{"formula": "rock-salt CaSe", "sg": "Fm-3m", "xc": "GGA-PBEsol", "mean electronic relative permittivity": 5.841, "mean lattice thermal conductivity at 300 K [W/(m K)]": 14.96, "mean lattice thermal conductivity at 300 K with a single isotope of each element [W/(m K)]": 16.28, "long-wavelength refractive index (mean over directions)": 2.417, "birefringence (extraordinary less ordinary index)": 0.000, "experiment": "electronic permittivity = 5.1 (rock-salt), refractive index = 2.274 (B1, at 589 nm)"}
{"formula": "dolomite (CaMgC2O6)", "case": "at 8 GPa", "xc": "GGA-PBEsol", "volume [Å³/atom]": 9.9, "experiment": "CaMgC2O6 (R-3) at ambient pressure: volume = 10.69 Å³/atom (diffraction)"}
{"formula": "rutile SnO2", "sg": "P42/mnm, no. 136", "xc": "PET-MAD-S 1.6 (machine-learned potential)", "lowest optical phonon at the zone centre (negative if imaginary) [cm⁻¹]": 114.4, "mean lattice thermal conductivity at 300 K [W/(m K)]": 43.17, "lattice thermal conductivity across the c axis at 300 K [W/(m K)]": 36.14, "lattice thermal conductivity along the c axis at 300 K [W/(m K)]": 57.24, "mean lattice thermal conductivity at 300 K with a single isotope of each element [W/(m K)]": 45.75, "experiment": "thermal conductivity = 30.3 W/(m K) (ceramic, 311 K, 98% SnO2, bulk density 6.62 g/cm3), thermal conductivity = 55 W/(m K) (rutile, in the basal plane), thermal conductivity = 98 W/(m K) (along c, 300 K)"}
{"formula": "Ir3Si", "sg": "Pm-3m", "case": "on the lattice of Ni3Si", "xc": "AM05", "remark": "doubtful", "mean Fermi velocity [10⁵ m/s]": 4.131}
{"formula": "HfSiC2", "sg": "P3m1, no. 156", "case": "+3% uniaxial strain along [1-100], other dimensions held", "xc": "rSCAN", "mean electron mass [m_e]": 0.37}
{"formula": "δ-TiH2", "sg": "Fm-3m, no. 225", "case": "at 4 GPa", "xc": "GGA-PBEsol", "calculated band gap [eV]": 0.00, "experiment": "TiH2 (Fm-3m) at ambient pressure: band gap = 0 eV (metallic, no gap)"}
{"formula": "chalcopyrite AgGaS2", "sg": "I-42d", "xc": "GGA-PBE", "hole mass (harmonic mean over directions) [m_e]": 0.363}
{"formula": "MgZnO2", "sg": "P-6m2, no. 187", "xc": "GW (G₀W₀@PBE)", "calculated band gap [eV]": 3.00, "experiment": "MgZnO2 (alloy, P63mc): band gap = 4.5 eV (film)"}